monoclinic Ru3TiO8 (space group C2/m) was studied in optB88-vdW, where its volume equals 10.7 Å³ per atom.

Within DFT (PBEsol), GeSi2N4 (space group Pm) (+1.5% uniaxial strain along [010]) is found to have a volume of 11.2 Å³ per atom.

tetragonal Ir2YSi2 (space group I4/mmm) (under 3 GPa) was studied in SevenNet-0 (machine-learned potential), where its lowest optical phonon at the zone centre (negative if imaginary) equals 98.78 cm⁻¹.

Within DFT (r2SCAN), cubic NaRb2SbCl6 (space group Fm-3m) is found to have a volume of 30.2 Å³ per atom.

In4GaAlP6 (space group Cm) was studied in DFT (PBEsol), where its volume equals 23.6 Å³ per atom.

ZrSiTe (space group P4/nmm) (+0.5% biaxial strain in the (100) plane) was studied in PET-OMat-S+D3(BJ) (machine-learned potential), where its lowest optical phonon at the zone centre (negative if imaginary) equals 100.8 cm⁻¹.

Within DFT (PBEsol), CdZn3S4 (space group P3m1) (+3% biaxial strain in the (0001) plane) is found to have a volume of 21.3 Å³ per atom.

Within DFT (PBEsol), hexagonal Na6CSe (space group P-6m2) is found to have a lattice constant a of 4.861 Å, a lattice constant c of 8.741 Å, a density of 2.125 g/cm³ and a mean distance to the nearest neighbour of 2.658 Å.

Within DFT (r2SCAN), SrBa2F6 (space group P-3m1) (remark: without LO-TO splitting) is found to have a highest zone-center phonon of 324 cm⁻¹.

Within DFT (r2SCAN), orthorhombic VTi4CN4 (space group Immm) (biaxial ε_∥ = -1.6%, (001) plane) is found to have a density of states within about 0.2 eV of the Fermi level of 0.428 states/eV per atom, an energy relative to the unstrained cell of 9.989 meV/atom and a mean in-plane stress, positive in tension of -10.70 GPa.

tetragonal NiCoHfSi2 (space group P4/nmm) was studied in DFT (r2SCAN) (remark: doubtful: it includes the strain energy of another functional's geometry), where its formation energy equals -0.75 eV per atom.

trigonal Zn2CdMg3Se6 (space group P3m1) was studied in DFT (PBEsol), where its electron effective mass equals 0.12 electron masses.

Within PET-OMat-S (machine-learned potential), MnFeNi6 (space group Fm-3m) (remark: without LO-TO splitting) is found to have a highest zone-center phonon of 298 cm⁻¹.

Within PET-OMat-S (machine-learned potential), rhombohedral Pb2AuNiMn2 (space group R3m) (remark: without LO-TO splitting) is found to have a highest zone-center phonon of 205 cm⁻¹.

Within DFT (PBEsol), monoclinic Co4MnW3P4 (space group Pm) (biaxial ε_∥ = +1.6%, (010) plane) is found to have a density of states within about 0.4 eV of the Fermi level of 0.723 states/eV per atom, a spin polarisation near the Fermi level of -2.67 %, a largest spin moment on one atom of 2.740 μB and an energy relative to the unstrained cell of 4.645 meV/atom.

orthorhombic GeSiO4 (space group Cmmm) was studied in DFT (PBEsol), where its elastic Debye temperature equals 904.6 K.

Within GFN1-xTB (tight binding), tetragonal AlInP2 (space group P-4m2) (remark: without LO-TO splitting) is found to have a highest zone-center phonon of 368 cm⁻¹.

Within DFT (PBEsol), NbGe2 (space group I4/mmm) (remark: doubtful: differences from other cells or methods may come from unequal k-meshes, smearings or other settings) is found to have a lowest optical phonon at the zone centre (negative if imaginary) of 164.6 cm⁻¹.

Within DFT (PBE), hexagonal PdS (space group P63/mmc) is found to have a density of 6.978 g/cm³, a mean distance to the nearest neighbour of 2.545 Å, a lattice constant a of 3.636 Å, a lattice constant c of 5.757 Å and a shortest distance from Pd to another atom of 2.545 Å. In the lab, PdS (P42/m) shows a density of 6.6 g/cm³ (298 K).

monoclinic In5P3As2 (space group Cm) (+2.4% [010] uniaxial strain) was studied in DFT (r2SCAN), where its calculated band gap equals 0.51 eV. As measured, In5P3As2 (alloy, F-43m) has a band gap of 0.93 eV (film, 4 K, photoluminescence).

Within MACE-MPA-0 (machine-learned potential), tetragonal NiCo2Pt (space group P4/mmm) is found to have an elastic constant C44 of 139.5 GPa, a Poisson's ratio (Hill average) of 0.273, a longitudinal speed of sound in a polycrystal of 5.430 km/s, a transverse speed of sound in a polycrystal of 3.036 km/s and an elastic Debye temperature of 435.8 K.

Within PBE+D3(BJ), CaC2-type BaO2 (remark: without LO-TO splitting) is found to have a highest zone-center phonon of 882 cm⁻¹. Experiment gives it a highest zone-centre phonon of 843 cm⁻¹ (powder, Raman).

BiAlPAs (space group P3m1) was studied in PBE+D3(BJ), where its volume equals 26.9 Å³ per atom.

Within DFT (PBE), a 2D slab of WSSe (remark: doubtful) is found to have an ionization energy of 5.80 eV.